DFT results

As measured, BP (F-43m) has a volume of 11.77 Å³/atom (diffraction).
Task: estimate the vdW-DF-cx result for boron phosphide [#42].
Answer: average volume per atom 16.3 Å³/atom

Task: estimate the GGA-PBE result for Zn2SO [#8] (+1.5% [001]/[100] shear strain).
Answer: hole effective mass mh* harmonically averaged over directions 0.456 m_e

Q: What does HSE06@PBE give for ordered Sn0.2Si0.8C [#156] (under uniaxial strain of +2% in the [1-100] direction)?
A: The calculated E_gap is 1.74 eV.

Task: estimate the MACE-MPA-0 (machine-learned potential) result for TaVMoO8 [#8] (under 7.5 GPa).
Answer: average volume per atom 13.2 Å³/atom